- Al3N2As [Cmc21], +0.75% biaxial strain in the (001) plane: DD-r²SCANH calculated bandgap 3.06 eV
- Li7NbO6 [R3], +2% biaxial strain in the (11-20) plane: DFT-LDA calculated bandgap 3.72 eV
- rock-salt yttrium monosulfide: r2SCAN meta-GGA calculated bandgap 0.00 eV; vs expt.: band gap 0 eV (a metal, no gap)
- Zr4Mo3 [I4/mmm]: DFT-LDA calculated bandgap 0.00 eV
- AgAu<sub>7</sub>CoSn<sub>3</sub> [Imm2]: HSE06 hybrid DFT calculated bandgap 0.00 eV
- Ga<sub>2</sub>O<sub>6</sub>SnZn [R3]: DD-r²SCANH calculated bandgap 4.62 eV
- WMoS3Se, sheet, +2% uniaxial strain in its plane, at right angles to a shortest lattice vector: mTASK calculated bandgap 1.78 eV
- CdPb<sub>2</sub>SnTe<sub>4</sub> [R3m], R3m configuration, 30% heteroatomic pairs: HSE06 hybrid DFT calculated bandgap 0.53 eV
- IrPt<sub>3</sub>Sr<sub>2</sub>Tl<sub>4</sub> [P-4m2]: HSE06 hybrid DFT calculated bandgap 0.00 eV
- trigonal GaNiKF6 [P312, no. 149], spins up-up-down: HSEsol calculated bandgap 6.38 eV
- B<sub>2</sub>CNi<sub>2</sub>U [I4/mmm]: N12 calculated bandgap 0.00 eV
- CoNi<sub>5</sub>Pt<sub>2</sub> [I4/mmm], uniaxially strained by +0.75% along [001]: OFR2 calculated bandgap 0.00 eV
- carbon dioxide [Pbcn]: HSE06+D3 calculated bandgap 8.34 eV
- Hf6NO [R-3]: HSE06 hybrid DFT calculated bandgap 0.00 eV
- GePtZr [Pnma]: DFT-LDA calculated bandgap 0.00 eV
- monoclinic FeNbO4 [P2/c], +2% biaxial strain in the (001) plane: DFT (PBEsol) (remark: doubtful: two programs disagree under PBEsol) calculated bandgap 0.23 eV; vs expt.: unstrained FeNbO4 (monoclinic, P2/c): optical gap 2.04 eV (powder, diffuse reflectance)
- Ag<sub>2</sub>S<sub>2</sub>Sr [I4<sub>1</sub>/amd]: MN12-SX calculated bandgap 3.16 eV
- Rh3PtAl4 [Pmmm]: r²SCAN-L calculated bandgap 0.00 eV
- As<sub>2</sub>OYb<sub>4</sub> [I4/mmm]: r2SCAN meta-GGA (remark: 4f levels left out) calculated bandgap 1.25 eV
- CsBrF2 [P63/mmc]: DFT (PBEsol) calculated bandgap 3.09 eV
- SrSnO3 [P63mc], at 15 GPa: WC calculated bandgap 2.83 eV; vs expt.: SrSnO3 (perovskite, Pnma) at ambient pressure: optical gap 4.06 eV
- skutterudite As<sub>12</sub>LaOs<sub>4</sub>: SCAN calculated bandgap 0.00 eV; vs expt.: band gap 0 eV (a metal, no gap)
- Hf<sub>2</sub>LuNbO<sub>8</sub> [I-4m2]: RS-DDH calculated bandgap 4.62 eV
- CdPb<sub>3</sub>S<sub>2</sub>Se<sub>2</sub> [R3m]: GW (G₀W₀@r²SCAN) calculated bandgap 1.03 eV
- CdPb2ZnO4 [Imm2]: r²SCAN+rVV10 calculated bandgap 1.74 eV
- AlNb<sub>3</sub>TiW<sub>3</sub> [R3], uniaxially strained by +1.5% along [11-20]: HSE06 hybrid DFT calculated bandgap 0.00 eV
- ordered VS<sub>0.5</sub>Se<sub>1.5</sub> [Pmm2], using the Mo<sub>2</sub>SSe<sub>3</sub> cell parameters: HSE06+D3(BJ) (remark: doubtful) calculated bandgap 0.42 eV
- tantalum diselenide [Fmm2], biaxially strained by -1% in the (010) plane: HSEsol+SOC calculated bandgap 0.00 eV; vs expt.: unstrained TaSe2 (phase not stated): band gap 0 eV (a metal, no gap)
- ordered Zr<sub>0.5</sub>Ti<sub>0.5</sub>N [C2], under biaxial strain of -4.5% in the (010) plane, other dimensions fixed: DFT-LDA calculated bandgap 0.00 eV
- CuSe [I4/m], on the lattice of AuSe: HSE06 hybrid DFT calculated bandgap 0.00 eV
- CClF3 [Cmc21], at 4.5 GPa: HSE06+D3 calculated bandgap 8.79 eV
- Cr<sub>3</sub>Ga<sub>4</sub>Mn<sub>4</sub>Mo<sub>4</sub>W [P-43m]: AM05 calculated bandgap 0.00 eV